PBEsol gives the (110) surface of MgPb4SnS6 in P2/m (3.6 Å film) an EA of 3.6 eV.

PBEsol gives the (10-10) surface plane of TaC in P6_3mc, hexagonal (5.9 Å thick layer) a surface energy γ of 2.2 J/m². As measured, TaC (phase not stated) has a mean surface energy of 1.29 J/m² (1373 K).

PBEsol gives a neutral O-site vacancy (next to 3 Si and 1 Zn) in ZnSiO3 in C2/m, monoclinic (30-site supercell, all Δμ = 0 relative to the elemental phases) an E_f of 5.7 eV.

PET-OMAD-S (machine-learned potential) gives WMoN2 in P6_3/mmc, hexagonal a polycrystalline shear modulus in the Voigt-Reuss-Hill approximation of 210.1 GPa, a Hill-averaged Young's modulus of 528.0 GPa, an elastic stiffness constant C11 of 590.2 GPa, an elastic stiffness constant C12 of 217.7 GPa, an elastic stiffness constant C13 of 239.2 GPa and an elastic stiffness constant C33 of 694.5 GPa.

CHGNet 0.3.0 (machine-learned potential) predicts that the (100) surface plane of GaAl3N4 in Pmn2_1, orthorhombic (6.3 Å thick layer) has a surface energy γ of 1.5 J/m².

PBEsol predicts that SrSn4 in Cmcm, orthorhombic has a cell volume per atom of 28 Å^3/atom. As measured, SrSn4 (Cmcm) has a volume of 28.32 Å³/atom (293 K, diffraction).

PBEsol predicts that the (100) surface plane of Ga3PAs2 in Pmn2_1, orthorhombic (4.0 Å thick layer) has an EA of 3.7 eV.

RPBE gives ZnTe in F-43m a bulk modulus of 44 GPa. When it is measured, the bulk modulus is 51 GPa.

optB88-vdW predicts that B1 LiCl has a cell volume per atom of 17 Å^3/atom. In experiments on it, the volume is 17.00 Å³/atom (diffraction).

PBE predicts that the (110) surface plane of NaC in I4_1/acd, tetragonal (12.0 Å thick layer) has an EA of 1.7 eV.

rev-vdW-DF2 predicts that BN in P-6m2 has a computed band-gap energy of 4.3 eV. Experimentally, BN (P-6m2) has an optical gap of 6.04 eV (deep-UV cryogenic micro-photoluminescence of the exciton).

optB88-vdW gives the (11-20) surface plane of anti-CdCl2-type Cs2O (8.2 Å thick layer) a computed E_g (direct) of 0.766 eV. As measured, bulk Cs2O (R-3m) has a smallest direct gap of 2.2 eV (powder, 4.2 K, optical absorption).